DFT results

r2SCAN gives Ti5Co6Cu (P-3m1) a V/N of 12.8 A^3/atom. r2SCAN predicts that Sc8Ti9WB36 (R-3m) has a V/N of 9.1 A^3/atom. r2SCAN predicts that Y5Ga3 (P6_3/mcm) has a V/N of 26.5 A^3/atom. Experimentally, Y5Ga3 (P4/ncc) has a volume of 25.85 Å³/atom (diffraction). r2SCAN predicts that Ta2VIr (Fm-3m) has a V/N of 15.7 A^3/atom. r2SCAN gives lanthanum tantalum oxynitride (P1) a V/N of 13.3 A^3/atom. PBE0 predicts that Lu4Al2O9 (P21/c) has a V/N of 13.0 A^3/atom. r2SCAN gives ScV6Ge6 (P6/mmm) a V/N of 15.0 A^3/atom. r2SCAN predicts that La5Te4I (R-3m) has a V/N of 34.2 A^3/atom. r2SCAN predicts that Zr4NiP (P4/mcc) has a V/N of 18.6 A^3/atom. HSE06 predicts that HfTiSi4O12 (C2) has a V/N of 12.2 A^3/atom. r2SCAN gives Ba16Ag8Sc7AlO32 (I4/mmm) a V/N of 17.6 A^3/atom. r2SCAN gives Zr3WN6 (Cmc2_1) a V/N of 12.5 A^3/atom. r2SCAN+rVV10 predicts that PbZrO4 (Cmmm) has a V/N of 13.4 A^3/atom. r2SCANh gives TiSn24Ge7O40 (P1) a V/N of 16.5 A^3/atom. HSE06 gives Ra5Ga6O14 (Cmc21) a V/N of 17.1 A^3/atom. r2SCAN predicts that CaZnO2 (P4/mmm) has a V/N of 11.8 A^3/atom. r2SCAN+rVV10 gives RbCuMnSe2 (I-4m2) a V/N of 23.4 A^3/atom. r2SCAN predicts that Ta4MoAs4 (I4/m) has a V/N of 18.2 A^3/atom. PBEsol gives V2Mo2C3 (C2/m) a V/N of 10.4 A^3/atom. r2SCAN gives ScTiNi2Sn2 (R3m) a V/N of 18.2 A^3/atom. r2SCAN predicts that SrZn4 (Cmcm) has a V/N of 20.0 A^3/atom. r2SCAN+rVV10 predicts that Mg2Ge3O8 (C2/m) has a V/N of 10.2 A^3/atom. r2SCAN gives AgPd2Se3 (P-3m1) a V/N of 20.5 A^3/atom. r2SCAN+rVV10 predicts that SrAlGeH (P3m1) has a V/N of 19.2 A^3/atom.